| Compound | Symmetry | System | Theory | Remark | Result | expt. |
|---|---|---|---|---|---|---|
| Mo₃CAs | No. 63 | +1% biaxial strain in the (001) plane | DFT (PBEsol) | - | volume 13.5 Å³/atom | - |
| WCo2 | Fd-3m | spins alternating (001) planes | TM | doubtful: the run may have ended in a false, metastable or unconverged electronic or spin state | magnetization M 0.19 Bohr magnetons per atom | - |
| C₂H₆Cl₅SeTa | No. 36 | -2% biaxial strain in the (001) plane | r2SCAN+D3(BJ) | - | computed direct band gap 2.466 eV | - |
| Mn₂Cu₃Ge | No. 194 | - | OFR2 | not the ground state | ΔE_f 0.05 eV/atom | - |
| TiCr₂NbO₈ | No. 21 | at 3 GPa | DFT (r2SCAN) | - | magnetization M 0.42 Bohr magnetons per atom | - |
| Pt₄Ni₅ | No. 139 | +1.6% biaxial strain in the (001) plane | MEAM (force field) | - | strain energy per atom 4.699 meV atom⁻¹; mean in-plane normal stress in the tension-positive convention 3.566 GPa | - |
| LaHfNO2 | Pmma | at 5 GPa | HSE06@PBE | - | computed direct band gap 2.508 eV | LaHfNO2 (Pnma) at ambient pressure: band gap = 3.35 eV |
| ZnP2 | R3m | +1% biaxial strain in the (11-20) plane | DFT (PBEsol) | - | volume 15.6 Å³/atom | unstrained ZnP2 (P43212): volume = 19.82 Å³/atom (diffraction) |
| Ni₈Cd | No. 139 | - | DFT-LDA | doubtful: it includes the strain energy of another functional's geometry | ΔE_f 0.09 eV/atom | - |
| MgSnCl₆ | No. 149 | - | WC | - | computed direct band gap 1.787 eV | - |
| HfPdSi | No. 62 | - | DFT (r2SCAN) | - | computed bandgap 0.00 eV | - |
| Ba₃Cr₂O₈ | No. 166 | +2.25% biaxial strain in the (10-10) plane | MS-PBEl | - | magnetization M 0.15 Bohr magnetons per atom | - |
| MnFeCo₃Ni₂Pd | No. 15 | - | hybrid DFT (HSE06) | doubtful: it includes the strain energy of another functional's geometry | total-energy difference E − E(ordered P1̄) 0.150 meV atom⁻¹ | - |
| Co₂CuAl₄ | No. 12 | - | rev-vdW-DF2 | - | DOS within ~0.2 eV of E_F 0.708 states/eV per atom; spin polarisation of the electronic states near the Fermi level -37.29 %; max. atomic spin moment m_s 0.599 μ_B | - |
| β-USi2 | P6/mmm | +3% biaxial strain in the (10-10) plane | DFT-LDA | - | DOS within ~0.2 eV of E_F 1.932 states/eV per atom; average electron speed at the Fermi level 1.698 10⁵ m/s; spin polarisation of the electronic states near the Fermi level 43.08 %; max. atomic spin moment m_s 1.093 μ_B; strain energy per atom 16.60 meV atom⁻¹; mean in-plane normal stress in the tension-positive convention 5.216 GPa | - |
| 87R-SiC | R3m | +1.6% biaxial strain in the (0001) plane | hybrid DFT (HSE06) | - | computed bandgap 2.80 eV | unstrained SiC (hexagonal, P63mc): band gap = 3.26 eV |